Sr2Ni3 [Immm]
functional: MGGAC
computed energy gap: 0.00 eV

CuO [I4/m], (100) face, slab thickness = 10.3 Å
functional: HSE06
computed energy gap: 0.00 eV

TaVPd2 [P4mm]
functional: LAK
computed energy gap: 0.00 eV

PtAg3Zn4 [P4/mmm], (110) surface, 4.1 Å film
functional: HSE06
computed energy gap: 0.00 eV

Y5SnS4 [I4/m], (110) face, slab thickness = 12.5 Å
functional: HSE12s
computed energy gap: 0.00 eV

CeGa2 [P6/mmm], (11-20) face, slab thickness = 6.3 Å
functional: HSE06
computed energy gap: 0.00 eV
experiment: bulk CeGa2 (AlB2 type, P6/mmm): band gap 0 eV (a metal, no gap)

In2AlNAs2 [I-4m2]
functional: optPBE-vdW
computed energy gap: 0.00 eV

CaHfV2O8 [I-4m2]
functional: mBEEF
computed energy gap: 3.03 eV

Au3InSb2 [I4/mmm], (100) surface, 4.0 Å film
functional: r2SCAN+SOC
computed energy gap: 0.00 eV

La6P5S [C2/m], (010) face, slab thickness = 18.9 Å
functional: HSE03
computed energy gap: 0.00 eV

CuGaSeTe [I212121]
functional: HSE06
computed energy gap: 1.26 eV
experiment: CuGaSeTe (I-42d): band gap 1.5 eV (film, optical transmittance and reflectance)

ordered SnS0.5SeTe0.5 [Imm2]
functional: HSE06
computed energy gap: 0.00 eV

SmMoO4 [I41/amd]
functional: HSE12s
remark: doubtful
computed energy gap: 1.24 eV

B27 TiSi
functional: PBEsol
computed energy gap: 0.00 eV
experiment: band gap 0 eV (metallic, no gap)

RbO2I [Cmcm]
functional: HSE06
computed energy gap: 1.74 eV

Ca4CdCu3O8 [I4/mmm]
functional: PBEsol
computed energy gap: 0.00 eV

Ag2SiS3 [Cmc21]
functional: HSE06
computed energy gap: 2.48 eV

NbMo3 [Immm]
functional: OFR2
computed energy gap: 0.00 eV

Cs2VF4 [I4/mmm], (100) face, slab thickness = 6.3 Å
functional: HSE03
remark: not the ground state
computed energy gap: 1.35 eV

Mo3SiGe5 [C2]
functional: HSE06
computed energy gap: 0.37 eV

Zn2HgIn3P3S3 [Cm]
functional: r²SCAN
computed energy gap: 0.96 eV

MgYGe [I4/mmm], (001) face, slab thickness = 15.1 Å
functional: HSE06
computed energy gap: 0.00 eV

Ti5Sb [Cmmm], (010) face, slab thickness = 6.5 Å
functional: r²SCAN
computed energy gap: 0.00 eV

SnGe2SiTe2S6 [P1]
functional: PBEsol+D3(BJ)
computed energy gap: 1.31 eV

ordered Sc2In0.5Ga0.5N [P-6m2], (11-20) face, slab thickness = 4.8 Å
functional: r2SCAN+SOC
computed energy gap: 0.00 eV

PdCu3, (100) film, about 7 Å thick, with Cd for the outermost Cu
functional: HSE06
computed energy gap: 0.00 eV

Ba4As2O [I4mm], (100) face, slab thickness = 5.1 Å
functional: HSE06
computed energy gap: 1.12 eV

Sr4RhAg, (010) film, about 14 Å thick (on the ordered crystal's own axes), with Ca for the outermost Sr
functional: HSEsol
computed energy gap: 0.00 eV

InPbClI2 [Cmcm], ultrathin sheet, number of layers: 3
functional: SOGGA
computed energy gap: 2.00 eV

ordered In0.2Ga0.8As0.2Sb0.8 [R3m], (11-20) face, slab thickness = 8.6 Å
functional: HSE06
computed energy gap: 1.24 eV

Sc4RuPd3 [P4/mmm]
functional: HISS
computed energy gap: 0.00 eV

Cr2Pd2C, (10-11) slab, slab thickness of about 7 Å, indexed in the ordered cell, Cr atoms nearest the surface replaced with Ti
functional: PBEsol
computed energy gap: 0.00 eV